* AlRh2Mg2 (P4/mbm, tetragonal), Mg-site Pb (PbMg), substituted fraction x = 1/12: HSE03 electronic density of states near the Fermi level (within about 0.4 eV) 0.254 states/eV per atom
* BaSe3 (Cmcm): HISS calculated width of the largest electronic gap close to E_F 1.512 eV, calculated occupied-unoccupied gap 1.512 eV, shear modulus (VRH average) 9.14 GPa, Young's modulus (Voigt–Reuss–Hill average) 23.85 GPa, Hill-averaged Poisson ratio 0.304; vs lab value: BaSe3 (P-421m): band gap = 1.6 eV (powder, optical absorption edge)
* CuPt2Hf (Pmmn, orthorhombic): DFT-PBEsol electronic density of states near the Fermi level (within about 0.2 eV) 0.370 states/eV per atom
* Ag2Pd5(001) surface (C2/c, monoclinic), 10.7 Å thick: DFT-PBEsol electronic density of states near the Fermi level (within about 0.2 eV) 1.597 states/eV per atom
* Al3Zn6Sr3SiGe2 (C2, monoclinic): SevenNet-l3i5 (machine-learned potential) atomic volume 20.5 Å³ per atom
* LuYCl3F3 (Fmm2, orthorhombic): PET-MAD-S 1.6 (machine-learned potential) atomic volume 26.5 Å³ per atom
* Al8C2S7O (Cm, monoclinic): r2SCAN0 calculated energy gap 4.08 eV
* Co8Nb (Immm, orthorhombic): MACE-MPA-0 (machine-learned potential) atomic volume 11.6 Å³ per atom